DFT results

* CeSn₃ (No. 221): RPBE spin magnetic moment μ_S on the cerium atom 0.78 μB
* CABB (No. 225): r²SCAN+rVV10 average volume per atom 35.5 Å^3/atom
* minium (lead(II,IV) oxide): optB86b-vdW length of lattice vector a 8.875 Å, cell parameter along the c axis 6.705 Å [observed: a = 8.815, c = 6.563 Å (tetragonal)]
* lead tetraborate (No. 31): HSEsol length of lattice vector a 10.780 Å, unit cell dimension b 4.423 Å, cell parameter along the c axis 4.212 Å [observed: a = 10.86, b = 4.463, c = 4.251 Å (293 K, diffraction, on the paper's own axes)]
* orthorhombic LaInO3 (Pnma), on the r2SCAN structure: G₀W₀@r²SCAN calculated smallest direct gap 4.69 eV
* rhombohedral samarium: BLYP length of lattice vector a 3.709 Å, cell parameter along the c axis 26.723 Å [observed: a = 3.621, c = 26.25 Å (α-Sm (rhombohedral), 298 K, hexagonal cell)]
* BFe₂O₁₂P₃ (No. 176): vdW-DF2 formation energy per atom -2.08 eV/atom
* Zn2MoO4(SeO3) (P21): r²SCAN0 average volume per atom 13.7 Å^3/atom [observed: volume = 13.87 Å³/atom (293 K, diffraction)]
* AgRb₂S₄V (No. 70): DFT (PBE) formation energy per atom -0.97 eV/atom
* D024 HfPd₃: rev-vdW-DF2 formation energy per atom -0.90 eV/atom [observed: formation enthalpy = -354 kJ/mol (powder, direct synthesis calorimetry)]
* rubidium metaborate (No. 167): PBE0 calculated smallest direct gap 6.34 eV
* CuSiO3·H2O (R-3): BEEF-vdW length of lattice vector a 14.822 Å, cell parameter along the c axis 7.913 Å [observed: a = 14.61, c = 7.8 Å (dioptase (phenacite type), 298 K, X-ray diffraction)]